Within rev-vdW-DF2, a Sb_Te center (site 1 of 4) in PtSTe in Pm (1 out of 8) (remark: doubtful: it includes the strain energy of another functional's geometry) is found to have a substitution energy of 0.0 eV.

Within DFT (PBEsol), the (111) surface of UGe3 in Pm-3m (9.6 Å film) is found to have a work function of 4.1 eV.

The (100) surface of Zr2AuGe2 in P4/mbm (3.4 Å film) was studied in DFT-LDA, where its density of states within about 0.2 eV of the Fermi level equals 0.843 states/eV per atom.

Within HSE06 hybrid DFT, the HfPdCu (110) surface in I4mm (9.5 Å slab) is found to have a density of states within about 0.2 eV of the Fermi level of 0.370 states/eV per atom.

the La₂CoAlO₆ (112̄0) surface in R3̄ (5.4 Å slab) was studied in HSE06 hybrid DFT, where its net magnetic moment equals 0.4 μB/atom.

Within BEEF-vdW, the SrCuMnSe₃ (010) surface in P2₁/m (5.9 Å slab) is found to have a net magnetic moment of 0.7 μB/atom.

Within WC, a Pd_Pt center in Pt₂NiCu₃ in C2/m (1 out of 12) is found to have a density of states within about 0.4 eV of the Fermi level of 0.725 states/eV per atom.

A La_Y center in Ba₂YB₂O₆Cl in P2₁/m (1 out of 4) was studied in r2SCAN meta-GGA, where its lattice constant a equals 6.478 Å, its lattice constant b equals 5.328 Å, its lattice constant c equals 11.40 Å, its mean distance from the doped site to its 7 nearest neighbours equals 2.435 Å and its change in volume per atom equals 1.889 %.

Ni3Pt in P63/mmc was studied in BEEF-vdW, where its formation energy equals 0.0 eV/atom.

ordered Zr₂Ge₀.₅Si₀.₅ in P4/mcc was studied in r2SCAN+SOC, where its calculated band gap equals 0.0 eV.

Within r2SCAN+D3(BJ)-ATM+SOC, Y₂ZnAl in Fm3̄m is found to have a formation energy of -0.4 eV/atom.

A Vac_Sb× center in Au₃InSbBi in P2₁/m (24-atom supercell) was studied in DFT (PBEsol), where its mean outward shift of the defect site's first shell of neighbours equals -0.041 Å and its largest shift of a host atom equals 1.085 Å.

Within SG4, Ag₃GeTe₄ in Pmn2₁ (remark: doubtful: it includes the strain energy of another functional's geometry) is found to have a formation energy of 0.0 eV/atom.

Within DFT (PBEsol), Ca substituting for Pd (4-fold site) in Pd2Si in P31m (1 in 18) is found to have a density of states within about 0.4 eV of the Fermi level of 0.234 states/eV per atom.

Within DFT (PBEsol), a Pb_La center in MgLa₂TiO₆ in P2₁/c (1 out of 8) is found to have a lattice constant a of 5.520 Å, a lattice constant b of 5.575 Å, a lattice constant c of 9.575 Å, a mean distance from the doped site to its 8 nearest neighbours of 2.603 Å and a change in volume per atom of 0.050 %.

Within PET-OMat-S (machine-learned potential), the Nb₅Ni (100) surface in Cmmm (9.1 Å slab) is found to have a surface energy of 2.0 J/m2.

A Sc_Ti center in Ti₂FePt in P4/mmm (1 out of 16) was studied in HSE06 hybrid DFT, where its density of states within about 0.4 eV of the Fermi level equals 0.532 states/eV per atom.

Within r2SCAN meta-GGA, the stannite-type Cu₂HgGeTe₄ (100) surface (9.2 Å slab) is found to have a mean distance to the nearest neighbour of 2.643 Å, a distance between the film's outermost nuclei of 9.612 Å and a shortest distance between two atoms of 2.481 Å.

A Taᵢ× center in TaZrS₄ in P2/m (24-atom supercell) was studied in HSE06+D3(BJ), where its density of states within about 0.4 eV of the Fermi level equals 0.379 states/eV per atom.

The (010) surface of ZnGePAs in Cc (11.8 Å film) was studied in WC (remark: doubtful: it includes the strain energy of another functional's geometry), where its surface energy equals 0.8 J/m2.

Within HSE06 hybrid DFT, a 2D form of MnC₂O₆ in R3̄ (4L) is found to have an electron affinity of 5.7 eV.

Within HSE06 hybrid DFT, a neutral O vacancy (site 2 of 3) in SrCaAl4O8 in Imm2 (42-atom cell, from the pure elements) is found to have a formation energy of 6.1 eV.

Within r2SCAN+SOC, the Zr₃SiN (100) surface in Cmcm (6.9 Å slab) is found to have a calculated band gap of 0.0 eV.

Within r2SCAN+D3(BJ), SnTe₂ in P4₂/nmc is found to have a lattice constant a of 4.263 Å, a lattice constant c of 12.09 Å, a density of 5.651 g/cm³, a mean distance to the nearest neighbour of 2.781 Å and a mean distance from Te to its 2 nearest neighbours of 2.781 Å.

Li₂O in P4₂/mnm was studied in HSE06 hybrid DFT, where its volume equals 9 Å³/atom. As measured, Li2O (Fm-3m) has a volume of 8.26 Å³/atom (diffraction).

The (100) surface of Ti2VGe2 in P4/mbm (9.8 Å film) was studied in BEEF-vdW (remark: doubtful), where its work function equals 4.2 eV.

Within DFT (PBEsol), the (100) surface of VW in P4/nmm (9.2 Å film) is found to have a density of states within about 0.2 eV of the Fermi level of 1.087 states/eV per atom.

Within DFT (PBEsol), CaLaIrZn in C2 is found to have a density of states within about 0.4 eV of the Fermi level of 0.653 states/eV per atom.

Within r2SCAN meta-GGA, LaScAl₂O₆ in P4/mmm is found to have a volume of 10 Å³/atom.

Within r2SCAN meta-GGA, CrW₇B₈ in C2 is found to have a formation energy of -0.4 eV/atom.

An Al_Nb center in CuAu-type NbIr (doped with 6.25% aluminum) was studied in optB88-vdW, where its density of states within about 0.4 eV of the Fermi level equals 0.802 states/eV per atom.

A sheet of Mn2SSe2 in R-3m (1 layer) was studied in HSE06 hybrid DFT, where its calculated band gap equals 0.0 eV.